DFT results

K2InCl5 (C2)
functional: AM05
mean atomic volume: 36.4 Å^3/atom

LiLaTe2 (P-3m1)
functional: GGA-PBEsol
mean atomic volume: 30.2 Å^3/atom

platinum disulfide (Fd-3m)
functional: PET-OMAD-S+D3(BJ) (machine-learned potential)
mean atomic volume: 19.3 Å^3/atom
experiment: PtS2 (P-3m1): volume = 18.26 Å³/atom (diffraction)

Pb4GeSn3 (Cmm2)
functional: SevenNet-0 (machine-learned potential)
mean atomic volume: 38.9 Å^3/atom

Hf2Cu2Si2AsP (P4mm)
functional: r²SCAN
mean atomic volume: 15.4 Å^3/atom

MnFe (P4/mmm)
functional: LDA
mean atomic volume: 9.8 Å^3/atom

iridium, +1.6% biaxial strain parallel to (111)
functional: r²SCAN
mean atomic volume: 14.5 Å^3/atom
experiment: unstrained Ir (Fm-3m): volume = 14.15 Å³/atom (diffraction)

TaVTi4Ga2 (I4/mmm)
functional: GGA-PBEsol
mean atomic volume: 15.4 Å^3/atom